Calculated properties

As₄Hf₅ in #193 / r²SCAN / magnetization M 0.00 μB/atom
As₆KTe₂Th₃Y₄ in #10 / r²SCAN / magnetization M 0.00 μB/atom
KSr2LaGe2Se2S6 in P21/m / a learned potential, on slabs that it relaxed and DFT didn't / average surface energy of the equilibrium crystal shape from slabs relaxed with a machine-learned potential rather than DFT 0.34 J m⁻² / Wulff area fraction of the main facet family from slabs relaxed with a machine-learning potential but not with DFT 40 % / Wulff shape flatness (MLIP-relaxed slabs, no DFT relaxation) 1.73 / elongation of the equilibrium crystal shape from slabs relaxed with a machine-learned potential rather than DFT 1.48 / Wulff shape sphericity (MLIP-relaxed slabs, no DFT relaxation) 0.81
BeP₄Si₂Zn in #7 / HSE / theoretical minimum vertical gap between the valence and conduction bands 2.18 eV / theoretical density 2.96 g/cm^3 / formation energy ΔEcp relative to the most competing phases 18 meV/atom
stannous sulfide in #29 / r2SCAN+rVV10 / theoretical minimum vertical gap between the valence and conduction bands 0.82 eV; vs observed: SnS (alpha-SnS, orthorhombic Pnma): smallest direct gap = 1.39 eV (single crystal, 27 K, spectroscopic ellipsometry)
GaV3O9 in C2/c / an optimally tuned hybrid (PBE-based, with a spin-orbit correction) / theoretical optimally tuned hybrid-functional separation between the lowest direct gap and the fundamental gap 0.04 eV
CuRuY₂ (110) surface in #225 / r²SCAN (remark: on (110), next to Ru and Y) / dissociative chemisorption energy of CH₄ with fragments on neighbouring sites at the r²SCAN level -1.02 eV
As₂O₇W in #4 / r2SCAN+U / magnetization M 0.00 μB/atom
Ce₄NiSb₄ in #121 / r²SCAN / E_form -1.24 eV per atom
MgO₃Sn₂ in #62 / r²SCAN / E_form -1.84 eV per atom
Mg₁₂Se₁₆TlZn₃ in #217 / r²SCAN / V/N 26.1 Å^3/atom
NaAlZr2N4 in Cmcm / HSE / theoretical minimum vertical gap between the valence and conduction bands 2.24 eV / bandgap calculated with spin–orbit coupling (SOC) 2.01 eV